Simulation summary

rev-vdW-DF2 run on palladium cobaltate delafossite finished: a = 2.838 Å, length of lattice vector c = 17.782 Å [observed: a = 2.831, c = 17.746 Å (delafossite 3R, hexagonal setting, powder X-ray diffraction)]
r2SCAN+rVV10 run on La3LuSe6 in Pnnm, No. 58 finished: a = 14.684 Å, cell parameter along the b axis = 17.660 Å, length of lattice vector c = 4.166 Å [observed: a = 14.62, b = 17.574, c = 4.154 Å (single crystal, 193 K, single-crystal X-ray diffraction, on the paper's own axes)]
vdW-DF3-opt2 run on δ-CsPbI3 in Pnma finished: a = 10.389 Å, cell parameter along the b axis = 4.787 Å, length of lattice vector c = 17.676 Å [observed: a = 10.434, b = 4.79, c = 17.761 Å (293 K, diffraction, on the paper's own axes)]
B3LYP run on Bi12GeO20 in I23 finished: a = 10.396 Å [observed: a = 10.146 Å (cubic, 298 K)]
optB88-vdW run on scheelite-type PbWO4 in I41/a finished: a = 5.502 Å, length of lattice vector c = 12.121 Å [observed: a = 5.46, c = 12.05 Å (stolzite)]
BEEF-vdW run on B2 LaMg in Pm-3m finished: a = 3.980 Å [observed: a = 3.963 Å (CsCl type)]
RPBE run on Cs2ZnGe3S8 in P2_1/c, No. 14 (remark: it relaxed far from the starting structure) finished: a = 7.524 Å, cell parameter along the b axis = 17.587 Å, length of lattice vector c = 16.712 Å, lattice angle β = 119.55 degrees
r²SCAN run on ZrS3 (zirconium trisulfide) in P2_1/m, No. 11 finished: a = 5.185 Å, cell parameter along the b axis = 3.650 Å, length of lattice vector c = 9.248 Å, lattice angle β = 97.44 degrees [observed: a = 5.111, b = 3.618, c = 8.973 Å (powder XRD at room temperature, on the paper's own axes)]
HSE run on Ba6Ge25 in P4_132, No. 213 finished: a = 14.644 Å [observed: a = 14.563 Å (298 K, XRD)]
vdW-DF2 run on Laves phase RbBi2 finished: a = 9.967 Å [observed: a = 9.586 Å (cubic MgCu2-type Laves phase, time-of-flight neutron powder diffraction)]
vdW-DF3-opt2 run on CdP4 in P21/c finished: a = 5.268 Å, cell parameter along the b axis = 5.157 Å, length of lattice vector c = 7.655 Å, lattice angle β = 99.42 degrees [observed: a = 5.27, b = 5.19, c = 7.66 Å (X-ray diffraction, on the paper's own axes)]
MS2 run on beta-NaFeO2-type zinc germanium nitride finished: a = 5.443 Å, cell parameter along the b axis = 6.419 Å, length of lattice vector c = 5.186 Å [observed: a = 6.44, b = 5.467, c = 5.191 Å (ordered orthorhombic, wurtzite-derived, Pna21 setting, x-ray diffraction, on the paper's own axes)]
vdW-DF2 run on CsNbB2O6 in Pmn2_1, No. 31 finished: a = 7.672 Å, cell parameter along the b axis = 4.072 Å, length of lattice vector c = 9.895 Å [observed: a = 7.527, b = 3.988, c = 9.717 Å (diffraction, on the paper's own axes)]
r2SCAN+D4 run on sulvanite Cu3VS4 in P-43m, No. 215 finished: a = 5.342 Å [observed: a = 5.37 Å]
revPBE+D3 run on EuSe2 (europium diselenide) in I4/mcm, No. 140 finished: a = 6.278 Å, length of lattice vector c = 7.463 Å [observed: a = 6.396, c = 7.859 Å (tetragonal, single crystal, 273 K, single-crystal X-ray diffraction)]
BLYP run on Bi4Ge3O12 in I-43d finished: a = 10.882 Å [observed: a = 10.52 Å]
vdW-DF2 run on Ta4AlC3 MAX phase finished: a = 3.152 Å, length of lattice vector c = 25.079 Å [observed: a = 3.112, c = 24.111 Å (293 K, diffraction)]
vdW-DF-cx run on Ba2GdInTe5 in Cmc2_1, No. 36 finished: a = 4.543 Å, cell parameter along the b axis = 20.008 Å, length of lattice vector c = 13.975 Å [observed: a = 4.501, b = 20.064, c = 14.078 Å (153 K, diffraction, on the paper's own axes)]
MS2 run on B2 LuIr in Pm-3m, No. 221 finished: a = 3.318 Å [observed: a = 3.332 Å (diffraction)]
r²SCAN run on B33 HfPt finished: a = 3.381 Å, cell parameter along the b axis = 10.321 Å, length of lattice vector c = 4.277 Å
HSE run on chalcopyrite cadmium tin arsenide finished: a = 6.145 Å, length of lattice vector c = 12.025 Å [observed: a = 6.09, c = 11.94 Å]
optB86b-vdW run on chalcopyrite zinc silicon phosphide finished: a = 5.390 Å, length of lattice vector c = 10.497 Å [observed: a = 5.4, c = 10.441 Å (chalcopyrite, 298 K)]
GGA-PBEsol run on rocksalt niobium(IV) carbide in Fm-3m, No. 225 finished: a = 4.450 Å [observed: a = 4.47 Å (face centered cubic)]
BEEF-vdW run on MnP-type platinum monogermanide finished: a = 5.885 Å, cell parameter along the b axis = 3.758 Å, length of lattice vector c = 6.226 Å [observed: a = 5.719, b = 3.697, c = 6.084 Å (diffraction, on the paper's own axes)]